Simulation summary

In experiments on AuIn2 (Fm-3m), the formation enthalpy is -18 kcal/mol (298.15 K). At the BLYP level, AuIn2 (Fm-3m) shows an E_form of -0.29 eV per atom. Experimentally, Zr5Sn3 (P63/mcm) has a formation enthalpy of -569.6 kJ/mol, or -0.7379 eV/atom (direct synthesis calorimetry). At the vdW-DF3-opt2 level, Zr5Sn3 (P6_3/mcm, no. 193) shows an E_form of -0.59 eV per atom.